[r²SCAN+rVV10] SnGe (F-43m): elongation of the Wulff shape = 1, flatness of the minimum-surface-energy crystal shape = 1, average surface energy of the equilibrium crystal shape = 0.98 J m-2, E_f of a 5 nm nanoparticle = 0.242 eV atom⁻¹, degree of sphericity of the equilibrium crystal habit = 0.98, contribution of {100} to the surface area of the equilibrium crystal shape (ECS) = 4 %
[DFT-r2SCAN] Hf3 Mg1 Na1 Zr1 (P-3m1): average surface energy of the equilibrium crystal shape = 0.75 J m-2, dominant facet family's share of the equilibrium crystal shape (ECS) area = 61 %, flatness of the minimum-surface-energy crystal shape = 2.99, elongation of the Wulff shape = 1, degree of sphericity of the equilibrium crystal habit = 0.74, E_f of a 5 nm nanoparticle = 0.233 eV atom⁻¹
[r²SCAN+U] Li2 Ni31 O32 (Cmmm): largest atom-resolved magnetic moment = 1.67 Bohr magnetons, saturation magnetisation μ_0M_s = 0.04 T, energy gain of the FM state over the most stable alternative spin configuration = -104 meV per magnetic atom
[DFT-r2SCAN] As2 Zr1 (P4/nmm): density = 6.92 g cm⁻³, formation energy ΔE_cp relative to the most competing phases = 25 meV per atom, atomization energy per atom = 4.74 eV atom⁻¹, total DOS at the Fermi energy = 0.34 per eV per atom
[r²SCAN+rVV10] Hf1 Li1 S6 Sc1 Zr1 (C2), neutral sulfur vacancy, S-rich: E_form = 3.85 eV
[DFT (LDA)] Cu2 Te1 (P-3m1): volume = 17.5 Å³/atom
[DFT-r2SCAN] (107)-oriented Nb1 Re4 Ta2 W2 surface (I4/mmm): surface energy per unit area = 3.36 J m-2
[the study of a defect (r²SCAN, against HSE06's band edges)] BeB4ON4 (R3m), Mg on B's site: defect formation energy E_f (E_F at midgap, most favorable chemical potentials) = 1.65 eV
[r²SCAN+rVV10] Ir1 Pt1 Re1 (Pnma): bulk modulus = 346 GPa
[DFT-r2SCAN] Sc6Ta3C6S2Br (P63/mmc): net magnetic moment μ = 0.00 μB per atom
[DFT-r2SCAN] (113)-oriented Co2 Ge1 Mn2 Ni2 Sn1 surface (P-4m2): surface energy per unit area = 1.74 J m-2
[DFT-HSE06] Gd1 La1 O3 (P3m1): computed direct gap E_g^dir = 5.68 eV
[DFT-r2SCAN] CuS2 (Pa-3): volume = 16.1 Å³/atom [lab value: volume 16.17 Å³/atom (diffraction)]
[r²SCAN+rVV10] Hf2 P1 S2 (R-3m): volume = 20.4 Å³/atom
[r²SCAN, against HSE06's band edges] Al1 Li1 Sb2 Zn1 (P-4m2), hydrogen in an interstitial position: donor energy level below the bottom of the conduction band = 0.88 eV, acceptor transition level relative to the valence band maximum = 0.37 eV, trap depth of the deepest defect level, relative to the nearest band edge = 0.37 eV, ΔE_form(H_i, q = +1) at the VBM = 1.33 eV
[DFT-r2SCAN] (111)-oriented Pd1 Re3 Ti3 W3 surface (P4/mmm): surface energy per unit area = 3.19 J m-2
[r²SCAN+rVV10] K2 O3 Sn2 (P4_12_12): bulk modulus = 32 GPa
[DFT-HSE06] RbGaH3 (P21/c): computed direct gap E_g^dir = 4.56 eV
[DFT-r2SCAN] MgV10Cu7 (Amm2): ΔE_f = 0.01 eV atom⁻¹
[DFT-r2SCAN] Ge1 Se2 Si1 Zr2 (P2_1/m): G-modulus = 71 GPa, modulus of elasticity in tension = 174 GPa
[r²SCAN+U] Ba6 Hf1 Mg2 Mn1 Mo2 O18 (I4/mmm): bulk modulus = 142 GPa
[DFT-PBEsol] L12 MgPt3: bulk modulus = 212 GPa
[DFT-r2SCAN] Ra4Te3 (R-3m): ΔE_f = -1.65 eV atom⁻¹
[DFT-r2SCAN] NiFeTi3Mo17S39 (P1) (remark: the magnetic order is undecided): largest atom-resolved magnetic moment = 3.27 Bohr magnetons, saturation magnetisation μ_0M_s = 0.05 T, absolute value of the spin polarization at E_F = 20 %, energy gain of the FM state over the most stable alternative spin configuration = 0.0 meV per magnetic atom
[r²SCAN+rVV10] Bi4 La2 O9 (C2): net magnetic moment μ = 0.00 μB per atom
[DFT-r2SCAN] Al1 Au1 Fe8 (Pmma): ΔE_f = -0.07 eV atom⁻¹
[DFT-r2SCAN] Ta8W11SnBi (P4mm): ΔE_f = -0.06 eV atom⁻¹
[DFT-PBEsol] (10-10)-oriented Cu1 Sb1 surface (P6_3/mmc): surface energy per unit area = 0.63 J m-2
[r²SCAN, harmonic] O24 Si1 Sr23 (Pm): r2SCAN frequency of the lowest optical mode at Γ (negative values denote imaginary frequencies) = 38 cm⁻¹, ω_max(Γ) (r2SCAN, no LO-TO splitting) = 590 cm⁻¹, lowest cell-doubling phonon frequency (r2SCAN, negative if imaginary) = 18 cm⁻¹, r²SCAN minimum phonon frequency (negative if imaginary, otherwise set to 0) = 0 cm⁻¹, maximum phonon wavenumber at the r2SCAN level = 605 cm⁻¹, mode-averaged phonon frequency ω_avg from the r2SCAN meta-GGA = 229 cm⁻¹
[DFT-HSE06] Fe1 Li1 O4 Si1 (Pnma): volume = 9.9 Å³/atom
[DFT-r2SCAN] SnV2O4 (P1): ΔE_f = -2.16 eV atom⁻¹
[DFT-r2SCAN] Co1 Pr2 Ru3 Si4 (P-4m2): volume = 17.0 Å³/atom